Simulation summary

Q: What does rMS-RPBEl give for Y3Pd2In3 (P-62m) (-2.4% biaxial strain in the (0001) plane)?
A: The average volume per atom is 23.3 Å³/atom.

Q: What does r2SCAN+SOC give for Nb3WFe2 (P4/mmm) (spins alternating (100) planes)?
A: The density of states within about 0.4 eV of the Fermi energy is 0.901 states/eV per atom, the largest on-site spin moment is 1.844 μB, the maximum absolute site-resolved orbital moment m_orb is 0.044 μB and the ΔE relative to the FM-initialized calculation is 69.62 meV per Fe atom.

Q: What does EAM (force field) give for Ti2CuAl2 (I4mm) (-2% biaxial strain in the (001) plane) (remark: doubtful: it relaxed to a cell whose proportions differ from the given one's by over 8%)?
A: The average volume per atom is 16.1 Å³/atom.

Q: What does PBEsol give for Sr2NiAu (P63/mmc)?
A: The average volume per atom is 31.3 Å³/atom.

Q: What does r2SCAN give for Nb3Co2Rh (Cm)?
A: The lattice constant a is 9.463 Å, the lattice parameter b is 5.549 Å, the lattice constant c is 7.247 Å, the mass density is 9.511 g/cm^3, the mean distance to the closest neighbouring atom is 2.620 Å and the cell angle beta (conventional cell) is 113.6 °.

Q: What does r2SCAN give for rhombohedral ScCuO2 (+4.5% biaxial strain in the (0001) plane, other dimensions held) (remark: doubtful)?
A: The hole effective mass mh* harmonically averaged over directions is 1.122 mₑ.

Task: estimate the r2SCAN result for MnPd4 (P-1) (+0.5% uniaxial strain along [010]).
Answer: average volume per atom 15.0 Å³/atom

Task: estimate the PET-OMat-S (machine-learned potential) result for W5Co (Cmmm) (-2.25% uniaxial strain along [100]).
Answer: elastic strain energy 6.568 meV per atom and tension-positive uniaxial stress -5.595 GPa

Task: estimate the HSE06 result for Au2ZnGa3 (Pn-3m).
Answer: calculated band-gap energy 0.00 eV

Task: estimate the HSE12 result for HfTaTeSSe2 (Pm) (+2.4% biaxial strain in the (001) plane, other dimensions held).
Answer: calculated band-gap energy 0.00 eV

Experimentally, KTa0.50Nb0.50O3 (alloy) has a static permittivity of 290 (at 12.5 GHz, 350 nm film on R-plane sapphire, resonant cavity).
Q: What does PBEsol give for K2TaNbO6 (Cm)?
A: The static dielectric constant is 100.3.

Q: What does PET-OMat-S (machine-learned potential) give for Mn3Pd4 (C2/m) (remark: not the ground state)?
A: The average volume per atom is 15.2 Å³/atom.

Measurements on unstrained MgCu2SiS4 (Pmn21) find a volume of 18.83 Å³/atom (293 K, diffraction).
Q: What does HSE06 give for MgCu2SiS4 (Pmn21) (-0.75% biaxial strain in the (100) plane)?
A: The average volume per atom is 18.8 Å³/atom.

Task: estimate the BLYP result for CsAgCdTe2 (I-4m2).
Answer: incompressibility 17 GPa

Experimentally, SrO2 (I4/mmm) at ambient pressure has a volume of 13.76 Å³/atom (diffraction).
Task: estimate the PET-OMAD-S (machine-learned potential) result for SrO2 (I4/mmm) (at 3 GPa).
Answer: average volume per atom 13.2 Å³/atom

Q: What does r2SCAN give for BaMg2Hg3O6 (C2/m)?
A: The hole effective mass mh* harmonically averaged over directions is 2.563 mₑ, the modulus of rigidity (Hill average) is 26.20 GPa, the Hill-averaged Young's modulus is 70.87 GPa, the νH is 0.352 and the isotropic aggregate VP is 3.880 km/s.

Q: What does PBEsol give for W2MoCo3 (Pmm2) (+2.4% biaxial strain in the (010) plane)?
A: The calculated band-gap energy is 0.00 eV.

Task: estimate the PBEsol result for Na2AgAuSe2 (P-6m2).
Answer: lowest optical phonon frequency at Γ (imaginary shown as negative) 32.47 cm^-1

Q: What does PBEsol give for Pb6SSe4Te (P3m1)?
A: The average volume per atom is 28.7 Å³/atom.

Q: What does r2SCAN give for Ag3AsS3Te (R3m)?
A: The effective mass of electrons is 0.88 mₑ.

Task: estimate the PET-OMat-S (machine-learned potential) result for Ru7Mo3 (P-6m2).
Answer: modulus of rigidity (Hill average) 119.9 GPa, Hill-averaged Young's modulus 313.2 GPa, elastic stiffness constant C11 423.1 GPa, elastic stiffness constant C12 215.0 GPa, elastic stiffness constant C13 164.2 GPa and elastic stiffness constant C33 497.3 GPa

Task: estimate the PBEsol result for NiPt2 (Cmmm).
Answer: formation enthalpy -0.06 eV/atom

Q: What does PBEsol give for MnCu2Zn (P4/mmm)?
A: The average volume per atom is 12.1 Å³/atom.

Task: estimate the PBEsol result for CdO (Pm-3m).
Answer: density of states within about 0.2 eV of the Fermi energy 0.318 states/eV per atom and ⟨vF⟩ 1.541 10⁵ m/s

Q: What does r2SCAN+D3(BJ) give for NbW3S7Se (P3m1)?
A: The lattice constant a is 3.224 Å, the lattice constant c is 24.72 Å, the mass density is 7.074 g/cm^3 and the mean distance to the closest neighbouring atom is 2.431 Å.

Q: What does rMS-RPBEl give for VSi4C4Sn (Cm) (remark: doubtful: it includes the strain energy of another functional's geometry)?
A: The formation enthalpy is 0.22 eV/atom.

Q: What does PET-OMat-S (machine-learned potential) give for CaNi3Si2 (P6/mmm)?
A: The lowest optical phonon frequency at Γ (imaginary shown as negative) is 96.86 cm^-1.

Q: What does PET-OMat-S (machine-learned potential) give for Ti3Co4Ag (R-3m) (remark: without LO-TO splitting)?
A: The top zone-centre optical mode is 289 cm^-1.

Task: estimate the PBEsol result for Lu6TaO12 (R-3).
Answer: mass density 9.824 g/cm^3, mean distance to the closest neighbouring atom 2.092 Å, lattice constant a 9.579 Å, lattice constant c 9.079 Å and mean Lu-site bond distance (CN = 6) 2.231 Å

Task: estimate the r2SCAN+D3(BJ)-ATM result for Ca2Ti2SnO8 (C2/m) (-1.5% uniaxial strain along [001]) (remark: doubtful).
Answer: effective mass of electrons 2.29 mₑ

Q: What does HSE06+D3(BJ) give for TaTi2S2Se4 (Cm) (on the lattice of TaSn2S2Se4)?
A: The magnetic moment is 0.11 μ_B/atom.

Task: estimate the PET-OMat-S (machine-learned potential) result for EuRu4Sb12 (Im-3).
Answer: average volume per atom 24.4 Å³/atom